First-principles data

AM05 run on 4H-ZnS (P63mc), +1.6% biaxial strain in the (0001) plane finished: elastic strain energy = 4.395 meV atom⁻¹, ⟨σ_∥⟩ (tension positive) = 2.381 GPa
PBE+D3(BJ) run on AlB7N8 (Cm), pressure: 4 GPa (remark: doubtful) finished: harmonic average of the effective mass of holes over crystal directions = 1.073 mₑ
SevenNet-l3i5 (machine-learned potential) run on ordered Au2Sb0.75As0.25 (P4mm) finished: volume per atom = 20.9 Å³/atom
DFT (r2SCAN) run on 3C-carborundum finished: G_VRH = 204.5 GPa, VRH Young's modulus = 471.9 GPa, elastic stiffness constant C11 = 414.3 GPa, elastic stiffness constant C12 = 133.5 GPa, elastic stiffness constant C44 = 263.2 GPa [lab value: shear modulus = 168 GPa (β, single crystal, unrelaxed, resolved on {111}<110> slip system, from measured elastic constants), Young's modulus = 430 GPa (β, cubic), C11 = 390 GPa (cubic), C12 = 132 GPa (give or take 10), C44 = 256 GPa (cubic)]
DFT (PBEsol) run on LiCuSn (P63/mmc) finished: heat of formation = -0.25 eV/atom
optB88-vdW run on RuCoNiSi6 (P3m1), -1.5% equibiaxial strain in (0001) finished: density of states within about 0.2 eV of the Fermi energy = 0.376 states/eV per atom
DFT (r2SCAN) run on spinel FeCr2S4 (Fd-3m), at 8 GPa finished: magnetization M = 0.29 μB per atom [lab value: FeCr2S4 (spinel, Fd-3m) at ambient pressure: saturation moment per atom = 0.227 μB]
hybrid DFT (HSE06) run on Cd3S2Te (P3m1) finished: computed E_g^dir = 0.699 eV
HSE06@PBE run on hexagonal GST225, +2% uniaxial deformation along [11-20], cell otherwise fixed finished: computed E_g^dir = 0.541 eV [lab value: unstrained Ge2Sb2Te5 (hexagonal, P-3m1): optical gap = 0.5 eV]
DFT (PBE) run on BaCdBiF (P4/nmm), uniaxial strain ε = +2% along [001] finished: computed E_g^dir = 0.278 eV
DFT (PBE) run on Ga3NPAs (P3m1), -1.2% equibiaxial strain in (11-20) finished: density of states within about 0.2 eV of the Fermi energy = 0.081 states/eV per atom, elastic strain energy = 2.667 meV atom⁻¹, ⟨σ_∥⟩ (tension positive) = -1.964 GPa
DFT-LDA run on SnSSe, two-dimensional structure (remark: doubtful) finished: ionization potential = 6.48 eV
DFT (r2SCAN) run on Ta2MoCo9 (R3m) finished: density of states within about 0.4 eV of the Fermi energy = 0.837 states/eV per atom
AM05 run on Pb2BiNbO6 (Amm2) finished: harmonic average of the effective mass of holes over crystal directions = 0.609 mₑ
DFT (PBE) run on BaPb2As2O8 (P1), -2% equibiaxial strain in (010) finished: harmonic average of the effective mass of holes over crystal directions = 1.791 mₑ, elastic strain energy = 3.882 meV atom⁻¹, ⟨σ_∥⟩ (tension positive) = -1.935 GPa
PBE+U run on Fe3AlB6O15 (R3) finished: heat of formation = -2.54 eV/atom